tetragonal In (space group I4/mmm) by PBE -> density of states within about 0.2 eV of the Fermi level 0.469 states/eV per atom, mean Fermi velocity 14.30 10⁵ m/s, elastic constant C11 40.81 GPa, elastic constant C12 30.42 GPa, elastic constant C13 33.28 GPa, elastic constant C33 38.88 GPa [expt.: C11 = 44.5 GPa (single crystal, 293 K), C12 = 40.06 GPa (tetragonal, single crystal, 300 K, adiabatic), C13 = 40.5 GPa (single crystal, 293 K), C33 = 44.4 GPa (single crystal, 293 K)]
monoclinic TaNb3S7Te (space group Cm) by r2SCAN+D3(BJ) -> volume 20.5 Å³ per atom
sphalerite-type CdSe by PET-OMAD-S (machine-learned potential) -> volume 28.1 Å³ per atom [expt.: CdSe (P63mc): volume = 28.05 Å³/atom (diffraction)]
NiAs-type RhBi by PBEsol+SOC -> calculated band gap 0.00 eV [expt.: band gap = 0 eV (B8_1, a metal, no gap)]
hexagonal WPdGe (space group P-62m) by PET-OMAD-S (machine-learned potential) -> lowest optical phonon at the zone centre (negative if imaginary) 101.8 cm⁻¹
fcc W by LDA -> volume 15.8 Å³ per atom [expt.: W (Im-3m): volume = 15.85 Å³/atom (diffraction)]
monoclinic In4Sn (space group C2/m), (001)-plane biaxial strain: -1.5% by PBE (remark: doubtful) -> lattice constant c 13.89 Å, longest distance from In to its first shell of neighbours 3.605 Å, strain normal to the (001) plane 1.504 %
HfTiIr2Si4 (space group Pm), -1% uniaxial strain along [010] by PBEsol -> density of states within about 0.2 eV of the Fermi level 0.547 states/eV per atom, energy relative to the unstrained cell 0.739 meV/atom, uniaxial stress, positive in tension -1.434 GPa
rhombohedral La2GaScO6 (space group R-3) by MACE-MPA-0 (machine-learned potential) (remark: without LO-TO splitting) -> highest zone-center phonon frequency 657 cm⁻¹
tetragonal HfZrGeSnO8 (space group I-4) by PBE -> volume 11.2 Å³ per atom
rhombohedral AgInTe2 (space group R-3m) by PET-MAD-S 1.6 (machine-learned potential) -> elastic Debye temperature 193.3 K [expt.: AgInTe2 (I-42d): Debye temperature = 155.9 K (extrapolated to 0 K)]
MgZnO2 (space group R3m), +0.5% biaxial strain in the (0001) plane by WC -> lowest optical phonon at the zone centre (negative if imaginary) 113.3 cm⁻¹
Cr2As (space group P4/nmm), -2% biaxial strain in the (001) plane by r2SCAN (remark: doubtful) -> density of states within about 0.4 eV of the Fermi level 0.710 states/eV per atom, largest spin moment on one atom 2.128 μB [expt.: unstrained Cr2As (Cu2Sb type, P4/nmm): ordered moment = 1.34 μB (for Cr, M(II) site)]
hexagonal Ba2Mn2Bi2O (space group P63/mmc) by PBEsol (remark: not the ground state) -> volume 27.5 Å³ per atom [expt.: volume = 28.68 Å³/atom (diffraction)]
hexagonal Hf2S (space group P63/mmc), at a pressure of 4 GPa by PBE -> lattice constant a 3.345 Å, lattice constant c 11.72 Å, density 11.38 g/cm³, mean distance to the nearest neighbour 2.605 Å, shortest distance from Hf to its first shell of neighbours 2.605 Å, longest distance from Hf to its first shell of neighbours 2.605 Å [expt.: Hf2S (P63/mmc) at ambient pressure: a = 3.377, c = 11.851 Å (powder, X-ray diffraction), density = 11 g/cm³ (x-ray)]
K3NaSe2O6 (space group P-3) by SevenNet-0 (machine-learned potential) -> lowest optical phonon at the zone centre (negative if imaginary) 23.88 cm⁻¹